Simulation summary

We ran DFT-r2SCAN on a dilute O impurity in rhombohedral Hf2Ti2N3 (R-3m, no. 166) and found that its N-site substitutional solution enthalpy of O is -4.59 eV, its N-site substitutional solution enthalpy of O at solute saturation is 0.93 eV and its O_N defect relaxation volume ΔV_rel is 0.0 Å^3.
We ran r2SCAN+rVV10 on monoclinic CsCuSiS3 (P21/c, no. 14) and found that its heat of formation is -0.93 eV per atom.
We ran r2SCAN+rVV10 on tetragonal RaLa24As23 (P4/nnc, no. 126) and found that its calculated density is 6.84 g/cm³, its formation energy ΔEcp relative to the most competing phases is 289 meV per atom, its E_coh is 5.08 eV per atom and its electronic density of states at the Fermi level N(EF) is 0.33 per eV per atom.
When the (101) face of tetragonal BaAgCuSiSe4 (I-4, no. 82) is calculated with DFT-r2SCAN (remark: perhaps lowered by a distortion), the surface energy per unit area is 0.42 J m-2.
We ran r2SCAN+rVV10 on tetragonal Li2ZnSiSe4 (I-42m, no. 121) and found that its net magnetization is 0.00 Bohr magnetons per atom.
When an Ag interstitial (Ag(i)) in tetragonal ordered Mg0.25Hg0.5Cd0.25Se (I-42m, no. 121) is calculated with r2SCAN+rVV10, the relaxation volume of one Ag interstitial is 18.4 Å^3 and the ΔM_tot of the cell on adding one Ag atom is 0.00 μB.
We ran DFT-r2SCAN on cubic Na6Li16Au7 (Fm-3m, no. 225) and found that its heat of formation is -0.34 eV per atom.
We ran DFT-PBEsol on monoclinic Th2Cr2C3 (C2/m, no. 12) and found that its net magnetization is 0.00 Bohr magnetons per atom.
We ran DFT-HSE06 on monoclinic ordered Ga0.5Al0.5GeTe0.25Se0.75 (P2/m, no. 10) and found that its computed lowest direct bandgap is 1.30 eV and its computed Eg (with SOC) is 1.21 eV.
When rhombohedral Ba3Sb2O8 (R-3m, no. 166) is calculated with DFT-HSE06, the computed lowest direct bandgap is 4.67 eV and the computed Eg (with SOC) is 4.65 eV.
We ran r2SCANh on β-BaZn2As2 (I4/mmm, no. 139) and found that its computed band gap is 0.48 eV. In the lab, BaZn2As2 (I4/mmm) shows a band gap of 0.23 eV (tetragonal ThCr2Si2-type (beta), ceramic, four-probe dc conductivity).
When monoclinic LiNb5O8 (P21/c, no. 14) is calculated with DFT-r2SCAN, the computed band gap is 0.08 eV.